Calculated properties

LDA predicts that MnSi [P6₃/mmc] (initialized in the wurtzite phase) (remark: doubtful) has a mean atomic volume of 15.0 Å³ per atom. Experimentally, MnSi (P213) has a volume of 11.82 Å³/atom (diffraction). PBEsol gives Ni₅PtCo₃Fe₃ [Pm] (+1.2% uniaxial strain parallel to [001]) a longest Co–neighbour distance in the first coordination sphere of 2.674 angstrom and a mean lateral strain ε_lat of -0.395 %. PBE predicts that rock-salt PbSe [Fm-3m] (-3% uniaxial strain along [111]) has an E_strained − E_unstrained of 3.855 meV/atom and an axial stress under uniaxial loading (tensile positive) of -1.322 GPa. rev-vdW-DF2 gives Hf2ZrTiSe8 [P-3m1] (-2.4% biaxial strain in the (0001) plane) a calculated energy band gap of 0.00 eV. r2SCAN predicts that WAs₂ [C2/m] (at the lattice parameters of NbAs₂) has an average nearest-neighbor distance ⟨dNN⟩ of 2.611 angstrom and an average W-site bond length (11 nearest neighbors) of 2.858 angstrom. PBE predicts that Al3P2As [P3m1] (-2.4% uniaxial strain along [0001]) has a mean atomic volume of 21.4 Å³ per atom. GFN1-xTB (tight binding) predicts that NiCo₂Si₆ [P-3m1] (-1.5% isotropic strain within the (0001) plane) has a mean atomic volume of 13.8 Å³ per atom. PBEsol predicts that GaAu [Cmmm] (remark: doubtful: it relaxed to a cell whose proportions differ from the given one's by over 8%) has a formation energy from the elements of -0.11 eV/atom.